DFT results

According to r²SCAN, LiBa2RuO6 (space group I4/mmm, no. 139) (on the lattice of LiSr2RuO6) has a computed band gap E_g of 0.00 eV. According to HSEsol, C7H8O2Te (space group P-1) has a computed band gap E_g of 2.93 eV. At the rVV10 level, C18H10Cl2O2S2 (space group P-1, no. 2) (+1.5% uniaxial strain along [100]) shows a computed band gap E_g of 1.25 eV. Experimentally, unstrained C18H10Cl2O2S2 (P-1) has an optical gap of 2.08 eV (295 K, optical spectroscopy). At the HSE06+D3(BJ) level, 1T-HfTe2 (+2.25% shear strain between [1-100] and [11-20]) shows a computed band gap E_g of 0.00 eV. At the DFT-LDA level, fergusonite YNbO4 (space group C2/c, no. 15) (-2.25% biaxial strain in the (010) plane, other dimensions held) shows a computed band gap E_g of 3.54 eV. In experiments on unstrained YNbO4 (C2/c), the band gap is 4.1 eV (powder, absorption edge and luminescence excitation). At the MVS level, Au2InSb2 (space group P6_3/mmc, no. 194) shows a computed band gap E_g of 0.00 eV. According to vdW-DF-C09, LaIrSbO6 (space group P312, no. 149) has a computed band gap E_g of 0.00 eV. At the HSE level, Na2ZnSnSe4 (space group Fmm2) shows a computed band gap E_g of 1.72 eV. At the DD-r2SCANH level, Al2Te3 (space group I4_1md, no. 109) shows a computed band gap E_g of 2.84 eV. Measurements on Al2Te3 (phase not stated) find a band gap of 2.4 eV. At the HSE level, Cs2GaInI6 (space group P4/mmm) shows a computed band gap E_g of 0.00 eV. According to r²SCAN, AgAl2AsSe2 (space group I-4m2) has a computed band gap E_g of 1.41 eV. According to DFT-LDA, HgGaAlSe3Te (space group P1) has a computed band gap E_g of 0.95 eV. At the GGA-PBEsol level, alpha-PbO2-type SnO2 (-2.4% uniaxial strain along [001]) shows a computed band gap E_g of 1.28 eV. In the lab, SnO2 (Pbcn) shows a band gap of 3.74 eV (film, optical transmission). According to BLYP, HfPdSb (space group P-62m, no. 189) (-0.5% biaxial strain in the (0001) plane) has a computed band gap E_g of 0.00 eV. At the HSE06+D3 level, C18H10Cl2O2Se2 (space group P-1, no. 2) shows a computed band gap E_g of 1.91 eV. At the GGA-PBEsol level, MnFe2Pt (space group I-4m2) (on the lattice of MoFe2Pt) shows a computed band gap E_g of 0.00 eV.